Calculated properties

crystal; symmetry; case; functional; remark; result; experiment
Mg2CdZnO4; P3m1, trigonal; -; PBE; -; incompressibility 110 GPa; -
InGa3Te2Se2; P3m1; neutral Te vacancy (site 1 of 2), 32-atom cell, from the pure elements; PBE+D3(BJ); -; defect formation energy 2.49 eV; -
WMoSeTe3; P3m1, trigonal; neutral missing Mo atom (v_Mo), vs. pure elements, 24 atoms/cell; SevenNet-l3i5 (machine-learned potential); doubtful: it includes the strain energy of another functional's geometry; defect formation energy 2.46 eV; -
Janus SnSSe; -; atomically thin sheet, 2L; r²SCAN; -; computed band-gap energy 1.10 eV; SnSSe (alloy, P-3m1): band gap 1.59 eV (nanostructure, diffuse reflectance)
HgInGaTe4; I-4, tetragonal; -; PET-OMAD-S (machine-learned potential); -; "modulus of rigidity (Hill average) 14.85 GPa; Hill Young's modulus E_H 38.08 GPa; frequency of the highest optical mode at Γ in the computed cell 209.0 cm⁻¹; ΔE_mix vs. I-42m HgIn2Te4 and I-42m HgGa2Te4 -2.223 meV atom⁻¹; polycrystalline Poisson's ratio ν (Hill average) 0.282; polycrystalline longitudinal sound velocity 2.734 km s⁻¹"; -
T′-La2CuO4; I4/mmm; (100) surface, 7.9 Å film; PBEsol; -; surface energy per unit area 1.08 J/m2; -
Li2NbBiO6; R3, rhombohedral; -; PBE; -; incompressibility 63 GPa; -
LaB5C; P4mm; neutral La vacancy, 56-atom cell; PBE; -; "average outward relaxation of the first-neighbor shell around the defect -0.015 Å; greatest distance moved by any host atom 0.022 Å"; -
Bi2Te3; R-3m; sheet, 2 layers; PET-OMAD-S+D3(BJ) (machine-learned potential); -; cleaving energy 0.71 J/m2; -
In5GaPSb5; Cm, monoclinic; -; PBE; -; "lattice constant a 15.11 Å; cell parameter along the b axis 4.565 Å; cell length c 12.92 Å; theoretical density 5.293 g/cm^3; average nearest-neighbor distance 2.720 Å; β angle of the conventional unit cell 115.3 degrees"; -
Mn2AlSb; -; thin film exposing the (100) face, approximately 10 Å thick, indexed in the ordered unit cell, with Bi on the outermost Sb sites; PBE; -; total magnetic moment per atom 1.35 μB per atom; -
pyrite-type platinum diantimonide; -; (111)-oriented surface, d_slab = 7.5 Å; PBEsol; doubtful: the cell's symmetry or starting geometry may have kept it from a lower structure; surface energy per unit area 1.34 J/m2; -